Computed values

Formula, Symmetry, System, Theory, Remark, Volume [Å³/atom], lab value
Ge2InSbTe5, P3m1, -, r²SCAN+rVV10, -, 30, -
YAl2N3, Immm, -, rev-vdW-DF2, -, 11, -
rhombohedral InSe, -, at 1.5 GPa, r²SCAN+D3(BJ), -, 28, -
HfZrTa2O8, Pmmm, -, r2SCAN, -, 12, -
Mn2SeTe, C222, +2% uniaxial strain along [001], PBEsol, -, 26, -
SrMgS2, P4/mmm, -, LDA, -, 22, -
ScSr2NbO6, P4/mmm, -, PBEsol, -, 13, -
4H-ZnS, P63mc, started as P63mc (form 2), MACE-MPA-0 (machine-learned potential), -, 20, "volume = 19.81 Å³/atom (4-layer polytype, diffraction)"
TiIr2Al3, P-3m1, -, PBE, -, 15, -
Ga2AlSb3, I-4m2, -, RPBE, -, 31, -
Suzuki-type Li6MgBr8, -, -, PBE, -, 23, -
cubic TiC, -, -, AM05, -, 10, volume = 10.13 Å³/atom (diffraction)
MoSSe, P-6m2, -0.75% biaxial strain in the (0001) plane, GFN1-xTB (tight binding), doubtful: it relaxed to a cell whose proportions differ from the given one's by over 8%, 19, -
Sr3ZrTi2O9, Cmmm, -1.5% biaxial strain in the (001) plane, r2SCAN, -, 12, -
InAlPAs, P3m1, -, PET-OMat-S (machine-learned potential), -, 25, -
La3TaO7, Cmmm, +1% biaxial strain in the (001) plane, MACE-MPA-0 (machine-learned potential), -, 16, -
Mo2ZrN3, P-3m1, -, PBE, -, 11, -
MgZrRuSn, F-43m, -, SevenNet-l3i5 (machine-learned potential), -, 19, -
PdZn, R-3m, -, MACE-MPA-0 (machine-learned potential), -, 15, PdZn (P4/mmm): volume = 14.06 Å³/atom (diffraction)
SbB3N4, Pmm2, -, PBE+D3(BJ), -, 13, -
rock salt GeSe, Fm-3m, at 2 GPa, MACE-MPA-0 (machine-learned potential), -, 22, GeSe (Pnma) at ambient pressure: volume = 22.91 Å³/atom (diffraction)
Sb2OSe2, P4/nmm, -1% uniaxial strain along [100], PBE+D4, -, 22, -
Sr2MnBiO6, Fm-3m, -, PET-OMat-S (machine-learned potential), -, 14, -
MgTe, P63/mmc, -, PET-MAD-S 1.6 (machine-learned potential), -, 32, MgTe (P63mc): volume = 33.00 Å³/atom (diffraction)